Computed values

r2SCAN meta-GGA run on WZnN2 (P63/mmc, no. 194) finished: volume per atom = 10 A^3/atom
r2SCAN meta-GGA run on triclinic WCuO4 finished: volume per atom = 11 A^3/atom; vs measured: volume = 11.10 Å³/atom (diffraction)
r²SCAN+rVV10 run on KSe4S5 (P-1, no. 2) finished: volume per atom = 27 A^3/atom
r2SCAN meta-GGA run on Al2Ni3Si2 (R-3m, no. 166) finished: volume per atom = 12 A^3/atom
HSE06 hybrid DFT run on SmHfTaO6 (P212121) finished: volume per atom = 13 A^3/atom
r2SCAN meta-GGA run on ordered Mg0.25Zn0.75 (P63/mmc, no. 194) finished: volume per atom = 16 A^3/atom
r2SCAN meta-GGA run on Mo3Li2Te4 (P-1, no. 2) finished: volume per atom = 23 A^3/atom
r2SCAN meta-GGA run on AlPd2Sc (I4/mmm, no. 139) finished: volume per atom = 16 A^3/atom